Simulation summary

NiSiO3 (#15) | r2SCAN+rVV10 | maximum local spin moment: 1.716 μB
Gd2Si2O7(010) surface (#14), 5.5 Å thick film | HISS | maximum local spin moment: 6.900 μB
NiMnLa2O6(010) surface (#14), 8.1 Å thick film | HSE06 | maximum local spin moment: 2.802 μB
Mo2Cu3O9 (#2), H substituting for O (HO) (site 3 of 9), site fraction 1/18 | r2SCAN | maximum local spin moment: 0.618 μB
InCa3N3 (#63), neutral N self-interstitial (N_i), 28-atom host supercell | TASK (remark: doubtful: the result may have an error that comes from the set-up or the analysis) | maximum local spin moment: 0.101 μB
CrCuSrS3 (#11) | SOGGA | maximum local spin moment: 2.875 μB
RuBa2LiO6(110) surface (#225), 11.3 Å thick film | HISS | maximum local spin moment: 0.557 μB
ReWNb2Se8 (#25) | r2SCAN+D3(BJ) | maximum local spin moment: 0.471 μB
Mg5CaP4 (#164), neutral P vacancy defect (VP) (next to 7 Mg), 40-atom host supercell | r2SCAN | maximum local spin moment: 0.061 μB
Hf2Ba3O7 (#139), Lu substituting for Hf (LuHf), site fraction 1/4 | MS-PBEl | maximum local spin moment: 0.233 μB
TlNiGaF6 (P312) | r2SCAN+rVV10 | maximum local spin moment: 1.754 μB
Al2EuGe2(11-20) surface (#164), 8.4 Å thick film | HSE06 | maximum local spin moment: 6.956 μB
CeTeF (#129) | HSE06 | maximum local spin moment: 0.985 μB
AuRb2Cl (#166), S substituting for Cl (SCl), site fraction 1/7 | HSE06 (remark: doubtful: two programs disagree under PBEsol) | maximum local spin moment: 0.873 μB
CrKSeTe(11-20) surface (#160), 5.9 Å thick film | HSE06 | maximum local spin moment: 3.586 μB
Cu3CaGe4O12 (#204) | GAM | maximum local spin moment: 0.541 μB; vs lab value: ordered moment 1.1 μB (polycrystal, for Cu, 5 K, SQUID saturation magnetization per Cu)
HfTi2VSe8 (P2/m), sheet, 2 layers | HISS | maximum local spin moment: 1.832 μB
GaFe2Si (#123), neutral N interstitial defect (N_i), 32-atom host supercell | HSE06 | maximum local spin moment: 0.009 μB
Ca2MnSbO6 (P21/m) | optPBE-vdW (remark: not the ground state) | maximum local spin moment: 3.572 μB
InNbO3, neutral In vacancy in a sheet, 30-atom cell | PBEsol (remark: doubtful: differences from other cells or methods may come from unequal k-meshes, smearings or other settings) | maximum local spin moment: 0.158 μB
ScCrO3 (Pnma) | HSE06 (remark: not the ground state) | maximum local spin moment: 2.562 μB; vs lab value: ordered moment 2.7 μB (for Cr, 1.5 K, neutron powder diffraction)
La2NiPtO6 (C2/m), Cr substituting for Ni, 1 in 4 | PBEsol (remark: not the ground state; doubtful: two programs disagree under PBEsol) | maximum local spin moment: 2.313 μB
Mn2MgCl6 (#12), neutral Cl vacancy defect (VCl) (next to 2 Mg and 1 Mn), 36-atom host supercell | r2SCAN (remark: not the ground state) | maximum local spin moment: 4.562 μB
Co2Pt2Ni3 (C2/m) | HSE06 | maximum local spin moment: 2.233 μB